Simulation summary

* monoclinic Rb<sub>5</sub>GdMo<sub>4</sub>O<sub>16</sub> in P2/m, monoclinic: r2SCAN+U bulk modulus 37 GPa
* Na2SiO3 in Cmc21: r2SCAN+rVV10 bulk modulus 71 GPa
* alpha-zinc pyrovanadate: r2SCAN meta-GGA bulk modulus 62 GPa; vs observed: bulk modulus = 58 GPa (powder, synchrotron XRD under pressure)
* LiZn2F5 in Cmcm: r2SCAN meta-GGA bulk modulus 72 GPa
* BeAl2SiN4 in Pc: r2SCAN+rVV10 bulk modulus 223 GPa
* rock salt promethium nitride: r2SCAN meta-GGA bulk modulus 153 GPa
* monoclinic HgFe<sub>2</sub>(AsO<sub>4</sub>)<sub>2</sub>(OH)<sub>2</sub> in P2<sub>1</sub>/c, monoclinic: r2SCAN+U bulk modulus 83 GPa
* rhombohedral Y<sub>4</sub>GeTe<sub>3</sub> in R-3m, rhombohedral: r2SCAN meta-GGA bulk modulus 64 GPa
* cubic Cd<sub>6</sub>RhO<sub>8</sub> in Fm-3m, cubic: r2SCAN meta-GGA bulk modulus 133 GPa
* orthorhombic Ca<sub>5</sub>Al<sub>2</sub>Bi<sub>6</sub> in Pbam, orthorhombic: r2SCAN meta-GGA bulk modulus 37 GPa
* monoclinic Ta<sub>2</sub>NiAs in P2<sub>1</sub>/m, monoclinic: r2SCAN meta-GGA bulk modulus 225 GPa
* monoclinic Cu<sub>2</sub>CdSiSeS<sub>3</sub> in Cm, monoclinic: r2SCAN+rVV10 bulk modulus 81 GPa
* monoclinic TiNb<sub>4</sub>In in C2/m, monoclinic: r2SCAN meta-GGA bulk modulus 149 GPa
* trigonal BaMg<sub>2</sub>Sb<sub>2</sub> in P-3m1, trigonal: r2SCAN+rVV10 bulk modulus 41 GPa
* rhombohedral YHfZr<sub>2</sub>N<sub>4</sub> in R3m, rhombohedral: r2SCAN meta-GGA bulk modulus 242 GPa
* tetragonal YAgCr<sub>2</sub>O<sub>8</sub> in I-4, tetragonal: r2SCAN meta-GGA bulk modulus 105 GPa
* clinoenstatite-type magnesium metagermanate: r2SCAN meta-GGA bulk modulus 128 GPa; vs observed: bulk modulus = 127 GPa (high-clinoenstatite, powder, 298 K, Birch-Murnaghan fit with K' fixed at 4, high-pressure XRD)
* orthorhombic TaNbReB<sub>4</sub> in Imm2, orthorhombic: r2SCAN meta-GGA bulk modulus 307 GPa
* orthorhombic Ca<sub>3</sub>CdO<sub>4</sub> in Imm2, orthorhombic: r2SCAN meta-GGA bulk modulus 99 GPa
* α-germanium monosulfide: r2SCAN+D4 bulk modulus 28 GPa; vs observed: bulk modulus = 40.7 GPa (alpha-SnS type)
* orthorhombic Sr<sub>3</sub>Cu<sub>2</sub>Si<sub>3</sub> in Amm2, orthorhombic: r2SCAN meta-GGA bulk modulus 37 GPa
* hexagonal Ba<sub>3</sub>BiO in P6<sub>3</sub>/mmc, hexagonal: r2SCAN meta-GGA bulk modulus 31 GPa
* tetragonal Al<sub>2</sub>CTe in I-42d, tetragonal: r2SCAN meta-GGA bulk modulus 96 GPa
* Zr4NiZn in I422: r2SCAN meta-GGA bulk modulus 114 GPa
* La3Rh4P4 in Immm: r2SCAN meta-GGA bulk modulus 137 GPa
* tetragonal CaNb<sub>2</sub>Tc<sub>3</sub> in P4/mmm, tetragonal: DFT (PBEsol) bulk modulus 142 GPa
* monoclinic ordered Hf<sub>0.5</sub>Ti<sub>0.5</sub>Se<sub>2</sub> in P2/m, monoclinic: r2SCAN+rVV10 bulk modulus 36 GPa
* Ag2TeSe2 in C2/m: r2SCAN+rVV10 bulk modulus 61 GPa
* cubic magnesium phosphide: r2SCAN+rVV10 bulk modulus 63 GPa
* rhombohedral NiOsF<sub>6</sub> in R-3, rhombohedral: r2SCAN meta-GGA bulk modulus 43 GPa
* orthorhombic HfMoMn in Imma, orthorhombic: r2SCAN meta-GGA bulk modulus 164 GPa
* trigonal Sr<sub>6</sub>N<sub>3</sub>ClF<sub>2</sub> in P-3m1, trigonal: r2SCAN meta-GGA bulk modulus 58 GPa